Simulation summary

| compound | symmetry | case | method | result | experimental value |
|---|---|---|---|---|---|
| breithauptite (nickel antimonide) | P6_3/mmc | - | DFT-r2SCAN | density of states within about 0.2 eV of the Fermi level 0.456 states/eV per atom; Drude plasma energy (mean over directions) 6.391 eV; Drude plasma energy (in the basal plane) 6.524 eV; Drude plasma energy (along c) 6.116 eV; resistivity times mean free path, ρλ (mean over directions) 10.28 10⁻¹⁶ Ω m²; resistivity times mean free path, ρλ (in the basal plane) 10.14 10⁻¹⁶ Ω m² | - |
| Hf2TaWN2 | P4mm | - | revPBE | volume 15 Å³ per atom | - |
| CuAu-ordered GaAlN2 | P-4m2 | +0.5% biaxial strain in the (001) plane | DFT-PBE | calculated smallest direct gap 2.896 eV | - |
| zircon-type lutetium orthovanadate | I4_1/amd | - | DFT-PBE | calculated smallest direct gap 2.849 eV | band gap = 3.79 eV (normal-incidence reflectance maximum) |